DFT results

La4Co3FeO12 (space group P-1) by r2SCAN+U => bulk modulus B 165 GPa
NiPdSi2 (space group No. 26) by r2SCAN => bulk modulus B 172 GPa
AlSiTe (space group No. 166) by r2SCAN+rVV10 => bulk modulus B 34 GPa
Al47CaSc16 (space group No. 139) by r2SCAN => bulk modulus B 90 GPa
Ce2InNi2 (space group No. 127) by r2SCAN => bulk modulus B 90 GPa
Ga2Ge2O7 (space group No. 15) by r2SCAN => bulk modulus B 105 GPa
As2PbSn2 (space group No. 166) by r2SCAN+rVV10 => bulk modulus B 53 GPa
Hf3Se4 (space group No. 176) by r2SCAN => bulk modulus B 68 GPa
Cu2KSe4V (space group No. 40) by r2SCAN => bulk modulus B 24 GPa
CdCsSmTe3 (space group No. 63) by r2SCAN+rVV10 => bulk modulus B 21 GPa
BaIrSi (space group No. 198) by r2SCAN => bulk modulus B 84 GPa
Ga3Mg3N5 (space group No. 2) by r2SCAN => bulk modulus B 74 GPa
diyttrium carbide (Y2C) (space group No. 166) by LDA => bulk modulus B 65 GPa
tungsten digermanide (WGe2) (space group No. 180) by r2SCAN => bulk modulus B 189 GPa
GeV7 (space group No. 200) by r2SCAN => bulk modulus B 194 GPa
AlFeO5P (space group No. 14) by r2SCAN+U => bulk modulus B 91 GPa
CsHf2(AsO4)3 (space group R-3c) by r2SCAN => bulk modulus B 94 GPa
Pt3Sn2 (space group No. 63) by r2SCAN => bulk modulus B 158 GPa
Ba2Bi2Mn2O (space group No. 194) by r2SCAN => bulk modulus B 42 GPa
cubic inverse perovskite Ca3GeO by r2SCAN => bulk modulus B 64 GPa
MgMn2O4 (space group I41/amd) by r2SCAN => bulk modulus B 144 GPa [observed: MgMn2O4 (tetragonal spinel, I41/amd): bulk modulus = 156 GPa (high-pressure synchrotron powder XRD)]
O4VZn2 (space group No. 91) by r2SCAN => bulk modulus B 180 GPa
Cd5SSe4 (space group No. 36) by r2SCAN+rVV10 => bulk modulus B 56 GPa
MgNb18Ga11 (space group C2) by r2SCAN => bulk modulus B 172 GPa